First-principles data

Formula & Symmetry & Case & Method & Remark & Result & experiment \\
\hline
tetragonal strontium molybdate & - & at 12 GPa & DFT (r2SCAN) & doubtful & directionally averaged hole effective mass (harmonic mean) 2.262 mₑ & - \\
tetragonal perovskite strontium zirconium oxide & - & at 6 GPa & DFT (r2SCAN) & doubtful & directionally averaged hole effective mass (harmonic mean) 2.658 mₑ & - \\
C5H6N2O5 & P-1, triclinic & +2.4% biaxial strain in the (001) plane & MGGAC & - & directionally averaged hole effective mass (harmonic mean) 2.228 mₑ & - \\
ULi4Na2O6 & P-3m1, trigonal & - & DFT-PBEsol & - & directionally averaged hole effective mass (harmonic mean) 3.177 mₑ & - \\
Ga2SiGeO6 & P31m, trigonal & at 3 GPa & mBEEF & - & directionally averaged hole effective mass (harmonic mean) 1.014 mₑ & - \\
Y2C3N6 & C2/m, monoclinic & +1.2% biaxial strain in the (001) plane & DFT (r2SCAN) & doubtful & directionally averaged hole effective mass (harmonic mean) 1.559 mₑ & - \\
MgGeAl2In2O8 & Cm & - & DFT-PBEsol & - & directionally averaged hole effective mass (harmonic mean) 1.659 mₑ & - \\
AlScLa2Se6 & Fm-3m, cubic & - & DFT (r2SCAN) & - & directionally averaged hole effective mass (harmonic mean) 0.413 mₑ & - \\
NaGaSe2 & Ibam & - & rev-vdW-DF2 & - & directionally averaged hole effective mass (harmonic mean) 0.610 mₑ & - \\
scandium tantalate & P2_1, monoclinic & +3% shear strain between [100] and [010] & DFT (r2SCAN) & doubtful & directionally averaged hole effective mass (harmonic mean) 3.385 mₑ & - \\
VSc2PO8 & I-4m2, tetragonal & at 6 GPa & LAK & - & directionally averaged hole effective mass (harmonic mean) 5.003 mₑ & - \\
C4S6 & P21/c & -3% biaxial strain in the (010) plane & r2SCAN+D3(BJ) & - & directionally averaged hole effective mass (harmonic mean) 1.853 mₑ & - \\
AuYOS & Cmme, orthorhombic & - & GLLB-SC & doubtful & directionally averaged hole effective mass (harmonic mean) 0.386 mₑ & - \\
C6H12N2PdS4 & P-1, triclinic & at 4.5 GPa & r2SCAN+D3(BJ) & - & directionally averaged hole effective mass (harmonic mean) 1.993 mₑ & - \\
C16H6Cl2N4 & P2_1/c, monoclinic & at 3 GPa & r2SCAN+D4 & - & directionally averaged hole effective mass (harmonic mean) 2.036 mₑ & - \\
LuLiTe2 & R-3m, rhombohedral & - & DFT-PBEsol & - & directionally averaged hole effective mass (harmonic mean) 0.329 mₑ; polycrystalline shear modulus in the Voigt-Reuss-Hill approximation 24.00 GPa; isotropic Young's modulus in the Voigt–Reuss–Hill (VRH) scheme 59.24 GPa; elastic modulus C11 78.89 GPa; elastic modulus C12 20.36 GPa & - \\
ordered Si0.5Ge0.5 & I-4, tetragonal & - & AM05 & - & directionally averaged hole effective mass (harmonic mean) 0.149 mₑ & - \\
Pt3Zr2SSe9 & Cm, monoclinic & - & r2SCAN+D3(BJ) & - & directionally averaged hole effective mass (harmonic mean) 0.780 mₑ & - \\
PbMg2Cl6 & P-31m, trigonal & - & DFT (r2SCAN) & doubtful & directionally averaged hole effective mass (harmonic mean) 1.208 mₑ & - \\
Sn2TiO4 & P42/mbc & - & mBEEF & - & directionally averaged hole effective mass (harmonic mean) 0.901 mₑ & - \\
scheelite lutetium orthovanadate & - & +0.75% shear strain between [001] and [100] & DFT (r2SCAN) & - & directionally averaged hole effective mass (harmonic mean) 2.112 mₑ; energy relative to the unstrained structure 0.115 meV per atom; shear stress component 0.487 GPa & - \\
TiHfCd2O6 & R3, rhombohedral & +1.5% uniaxial strain along [0001] & hybrid DFT (HSE06) & doubtful & directionally averaged hole effective mass (harmonic mean) 1.703 mₑ & - \\
CsAs4N3O6 & P6/mmm, hexagonal & +5.4% shear strain between [1-100] and [11-20] & DFT-PBEsol & doubtful & directionally averaged hole effective mass (harmonic mean) 2.477 mₑ & - \\
silver(I) sulfide & Cmcm, orthorhombic & - & PBEsol+D3(BJ) & doubtful & directionally averaged hole effective mass (harmonic mean) 0.515 mₑ & Ag2S (β): hole mass 0.23 m_e \\
ZnSiCl6 & R-3, rhombohedral & - & DFT (LDA) & doubtful & directionally averaged hole effective mass (harmonic mean) 1.903 mₑ & - \\
ZrSr2O2Te2 & I4/mmm, tetragonal & - & mBJ & - & directionally averaged hole effective mass (harmonic mean) 0.406 mₑ; median energy of optical transitions 4.981 eV & - \\
Ta2Ba4O9 & P6_3/m, hexagonal & at 8 GPa & DFT-PBEsol & - & directionally averaged hole effective mass (harmonic mean) 2.190 mₑ & - \\
HgPb2S2Te & I-4m2, tetragonal & - & AK13 & - & directionally averaged hole effective mass (harmonic mean) 0.784 mₑ & - \\
C10H18Br2N4S2Sn & P-1, triclinic & +2.4% uniaxial strain along [010] & optB88-vdW & doubtful: the cells may differ in a second way, such as a distortion that only some of them made, so their differences needn't come from the stated change & directionally averaged hole effective mass (harmonic mean) 4.304 mₑ & - \\
ZrSe2O6 & P-3m1 & +3% biaxial strain in the (0001) plane & r2SCAN+D3(BJ) & - & directionally averaged hole effective mass (harmonic mean) 1.877 mₑ; avg. in-plane stress (+ = tension) 5.550 GPa & - \\
Rb2TeSeS4 & P1, triclinic & +1.2% uniaxial strain along [001] & r2SCAN+D3(BJ)-ATM & doubtful & directionally averaged hole effective mass (harmonic mean) 1.338 mₑ & - \\
α-cesium lead tribromide & - & -3% uniaxial strain along [001] & DFT-PBEsol & - & directionally averaged hole effective mass (harmonic mean) 0.120 mₑ; energy relative to the unstrained structure 6.543 meV per atom; uniaxial stress (+ tensile, − compressive) -1.798 GPa & unstrained CsPbBr3 (Pnma): hole mass 0.26 m_e (angle-resolved photoelectron spectroscopy) \\